Computed values

We ran r2SCAN on Zr2NiZn16 (R3m) and found that its volume is 14 Å³ per atom. When tetragonal InRu$_5$Sc$_2$Si$_2$ (P4/mbm) is calculated with r2SCAN, the volume is 16 Å³ per atom. When tetragonal GaCrV (I4mm) is calculated with r2SCAN, the volume is 14 Å³ per atom. We ran r2SCAN on monoclinic TaSr$_2$TlO$_6$ (P2$_1$/c) and found that its volume is 14 Å³ per atom. We ran r2SCAN on Th2PuO6 (P-3m1) and found that its volume is 14 Å³ per atom. We ran r2SCAN on monoclinic GaPd$_6$Fe$_2$ (C2/m) and found that its volume is 14 Å³ per atom. When orthorhombic OsNpCsO$_6$ (Imma) is calculated with r2SCAN, the volume is 17 Å³ per atom. When tetragonal Ga$_2$PtCo (P4/mmm) is calculated with r2SCAN, the volume is 13 Å³ per atom. When monoclinic CuLaCsO$_3$ (C2/m) is calculated with r2SCAN, the volume is 17 Å³ per atom. We ran r2SCAN+U on Cs2TlMo3F12 (C2/m) and found that its volume is 19 Å³ per atom. We ran r2SCAN on rhombohedral Al$_6$Au$_{12}$Sr (R-3m) and found that its volume is 19 Å³ per atom. When tetragonal Cu$_4$PdY$_5$ (P4/mmm) is calculated with r2SCAN, the volume is 21 Å³ per atom. When monoclinic PdGeAs$_4$ (P2$_1$/c) is calculated with r2SCAN, the volume is 19 Å³ per atom. Experiment gives BaNb2O6 (P21/c) a volume of 13.86 Å³/atom (diffraction). When monoclinic barium metaniobate (BaNb$_2$O$_6$) (C2/m) is calculated with r2SCAN, the volume is 16 Å³ per atom. When Sr2SmCu2GaO7 (Ima2) is calculated with r2SCAN+U, the volume is 13 Å³ per atom. We ran r2SCAN+U on Cs3AcNp2O9 (P-3m1) and found that its volume is 18 Å³ per atom.